Simulation summary

PBE run on Pr4CoIn6Ga6 (space group Im-3m) finished: average volume per atom = 23 Å³/atom
SevenNet-0 (machine-learned potential) run on ordered SnIn0.5Al1.5O4 (space group Cm) finished: G_VRH = 30.07 GPa, Young's modulus (Voigt–Reuss–Hill average) = 78.16 GPa, polycrystalline Poisson's ratio ν (Hill average) = 0.300, polycrystalline longitudinal elastic wave velocity vl = 4.679 km s⁻¹, S-wave velocity of the polycrystalline material = 2.503 km s⁻¹, Debye temperature ΘD from the average sound velocity = 346.4 K
PET-OMAD-S (machine-learned potential) run on indium phosphide (InP) (space group I4/mcm) finished: lowest ω_opt(Γ) (< 0 if imaginary) = -156.2 cm^-1
SevenNet-0 (machine-learned potential) run on BaAl2ZrSe6 (space group I-42m) finished: average volume per atom = 24 Å³/atom
PBEsol run on γ''-NbNi3 (space group I4/mmm) finished: average volume per atom = 12 Å³/atom [experiment: volume 12.14 Å³/atom (diffraction)]
PET-MAD-S 1.6 (machine-learned potential) run on MoSi2-type Hf2Cu, +1.2% uniaxial deformation along [001] finished: lowest ω_opt(Γ) (< 0 if imaginary) = 124.3 cm^-1
PBE+D3 run on In2GaAl3N6 (space group Cm), (001) in-plane biaxial strain of +1.5%, no out-of-plane cell relaxation (remark: doubtful) finished: hole effective mass mh* harmonically averaged over directions = 0.545 m0
PBE run on Pb2SnTiO6 (space group P4/mmm) finished: calculated band gap = 1.7 eV
PBE0@PBE run on ordered Hg0.5Mg0.5Se0.5Te0.5 (space group R3m), [11-20], [0001] shear strain component = +2.25% finished: calculated band gap = 1.7 eV
PBEsol run on TiTa2AlCo8 (space group P3m1) finished: E_f = -0.3 eV atom⁻¹
r2SCAN run on Cu2AuAl (space group Fm-3m) finished: lowest ω_opt(Γ) (< 0 if imaginary) = 152.8 cm^-1
PBE run on Nb2MnSi6 (space group C222) finished: D(E) averaged from about 0.2 eV below to about 0.2 eV above EF = 0.271 states/eV per atom, degree of spin polarisation around EF = -49.59 %, largest on-site spin moment = 0.948 Bohr magnetons